Within GGA-PBEsol, SrGa2 (P6/mmm) (under uniaxial strain of +0.8% in the [1-100] direction) is found to have an atomic volume of 25.4 Å³/atom.

MgZnSe2 (R3m) (under uniaxial strain of +1.5% in the [11-20] direction) was studied in GGA-PBEsol, where its atomic volume equals 24.3 Å³/atom.

PbHgTe2 (R-3m) (at 2 GPa) was studied in GGA-PBEsol, where its atomic volume equals 29.0 Å³/atom.

AlGe2TaO6 (Fm-3m) (8 GPa) was studied in DFT-LDA, where its atomic volume equals 10.5 Å³/atom.

HfZrTiN3 (P3m1) ((0001) in-plane biaxial strain of +1.5%) was studied in GGA-PBEsol, where its atomic volume equals 11.0 Å³/atom.

Within MACE-MPA-0 (machine-learned potential), hcp Rh is found to have an atomic volume of 14.1 Å³/atom. Measurements on Rh (Fm-3m) find a volume of 13.75 Å³/atom (diffraction).

Na2PtI6 (Fm-3m) was studied in r²SCAN, where its atomic volume equals 38.4 Å³/atom.

Within GGA-PBE, rutile FeF2 (P4_2/mnm) (under uniaxial strain of +1% in the [001] direction) is found to have an atomic volume of 12.5 Å³/atom. Experiment gives unstrained FeF2 (P42/mnm) a volume of 12.16 Å³/atom (diffraction).